Computed values

BLYP gives BiTiBaNaO6 (F-43m) (biaxial ε∥ = +0.5%, (001) plane) a calculated energy band gap of 0.72 eV.
BEEF-vdW gives LiAc2OsSe6 (Fm-3m) a calculated energy band gap of 0.00 eV.
HSE06 hybrid DFT gives Ce2CN2O2 (P-3m1) (remark: doubtful) a calculated energy band gap of 2.31 eV.
DD-r²SCANH gives MgLi2SiS4 (I-42m) a calculated energy band gap of 5.12 eV.
r2SCAN meta-GGA gives InPd2Hf (P4/mmm) (uniaxial strain ε = -1.5% along [100]) a calculated energy band gap of 0.00 eV. Measurements on unstrained InPd2Hf (Heusler, Fm-3m) find a band gap of 0 eV (a metal, no gap).
M06-2X gives PtSn2S6 (P-3m1) a calculated energy band gap of 4.05 eV.
DFT-LDA gives Si (Ia-3) (+2.4% uniaxial strain along [001]) a calculated energy band gap of 0.00 eV. Experiment gives unstrained Si (Ia-3) a band gap of 0.03 eV (far-infrared transmission).
DFT (PBEsol) gives GaLiK2F6 (Fm-3m) (external pressure of 2.5 GPa) a calculated energy band gap of 6.56 eV.
HSE06 hybrid DFT gives BiAlTe (Pnma) a calculated energy band gap of 1.25 eV.
HSE06 hybrid DFT gives YCuSTe (P21/c) (+1.5% shear strain between [010] and [100]) a calculated energy band gap of 1.18 eV.
DD-r²SCANH+SOC predicts that C5H3BrOS (P2_1/c) has a calculated energy band gap of 4.97 eV.
r2SCAN meta-GGA gives Al4HfC5 (R-3m) a calculated energy band gap of 0.00 eV.